Calculated properties

- ScNi4Li (F-43m, no. 216), using the ScNi4Cu cell parameters: OFR2 electronic density of states near the Fermi level (within about 0.2 eV) 0.873 states/eV per atom
- GdCuO3 (R-3c, no. 167): GGA-PBEsol E_form -2.04 eV/atom
- Cr7Pb (I4/mmm, no. 139), using the Cr7Ga cell parameters: GGA-PBEsol (remark: doubtful) transverse sound velocity vt of the polycrystalline aggregate 3.284 km s⁻¹, Debye temperature from elastic constants 483.4 K
- HfPd6Sn (P4/mmm, no. 123), using the HfRh6Sn cell parameters: HSE electronic density of states near the Fermi level (within about 0.2 eV) 0.151 states/eV per atom
- YGeSi (Cmcm): HSE bulk modulus K 82 GPa
- La2Cu6Ga (P-3m1): GGA-PBEsol average volume per atom 16.7 Å³ per atom
- InScGe2O7 (C2, no. 5), ordering with C2 symmetry, 33% of pairs unlike: MACE-MPA-0 (machine-learned potential) energy per atom referenced to the C2-ordered phase with 100% unlike pairs -1.413 meV/atom
- La3CuSiS7 (P63, no. 173): r²SCAN hole effective mass mh* harmonically averaged over directions 1.607 m₀
- Ta5In3 (Cmmm, no. 65), using the Zr5In3 cell parameters: HSE electronic density of states near the Fermi level (within about 0.2 eV) 0.555 states/eV per atom
- ZrSe3 (P21/m, no. 11), under uniaxial strain of +1.6% in the [001] direction, other dimensions fixed: HSE06+D3 avg. NN distance rNN 2.530 Å, smallest first-neighbour distance of zirconium 2.725 Å, longest Zr–X distance (X = first-shell neighbor) 2.872 Å
- BeCd5S4Te2 (P3m1, no. 156): GGA-PBEsol minimum optical phonon frequency ω_min at the Γ point (imaginary modes negative) 23.38 cm^-1
- Sc2AlGaN4 (Pm, no. 6), under 10 GPa pressure: B1WC theoretical smallest valence-to-conduction band gap at the same k-point 2.837 eV
- CrB-type YGe (Cmcm, no. 63): vdW-DF3-opt1 average volume per atom 22.1 Å³ per atom
- dolomite-type MgCdC2O6 (R-3), -4.5% uniaxial strain along [11-20]: HSE06+BSE exciton binding energy (lowest direct state) 1.981 eV, energy of the first bright exciton 5.623 eV, n at 589 nm including e–h interaction 1.808
- CsRbK2Ca4As4 (I4mm): SevenNet-l3i5 (machine-learned potential) minimum optical phonon frequency ω_min at the Γ point (imaginary modes negative) 35.30 cm^-1
- Ni4Cu3 (I4/mmm), on the lattice of Zn4Cu3: r²SCAN electronic density of states near the Fermi level (within about 0.2 eV) 0.858 states/eV per atom, spin polarization near the Fermi level -61.05 %, max. atomic spin moment ms 0.722 μ_B
- MnFeNi4Ga2 (P4/mmm), +2% uniaxial strain along [001]: AM05 magnetization M 0.95 Bohr magnetons per atom
- Pb4SSe2Te (I-4m2, no. 119): r²SCAN theoretical smallest valence-to-conduction band gap at the same k-point 0.440 eV
- Al4N3P (R3m, no. 160): GGA-PBEsol minimum optical phonon frequency ω_min at the Γ point (imaginary modes negative) 95.59 cm^-1, optical reflectance for 589 nm light 8.688 %, real part of the complex refractive index at 589 nm 1.762, extinction coefficient at 589 nm 0.300, real part of the complex refractive index at 193 nm 2.428, extinction coefficient at 193 nm 2.127
- tetragonal YC2 (I4/mmm, no. 139), -2% strain applied along the [110] axis: PET-OMat-S (machine-learned potential) average volume per atom 13.8 Å³ per atom [expt.: unstrained YC2 (I4/mmm): volume = 13.95 Å³/atom (diffraction)]
- TaV5Nb (P-1): r²SCAN electronic density of states near the Fermi level (within about 0.4 eV) 1.455 states/eV per atom
- BaLa2Ir (R-3m, no. 166), biaxially strained by -0.5% in the (0001) plane: AM05 electronic density of states near the Fermi level (within about 0.2 eV) 0.910 states/eV per atom
- CuRhNi2Al2 (Amm2): MACE-MPA-0 (machine-learned potential) bulk modulus K 156 GPa
- Al2PbZrO6 (R3, no. 146), ordering with R3 symmetry, 23% of pairs unlike: r²SCAN (remark: doubtful) energy per atom referenced to the R3-ordered phase with 100% unlike pairs 75.12 meV/atom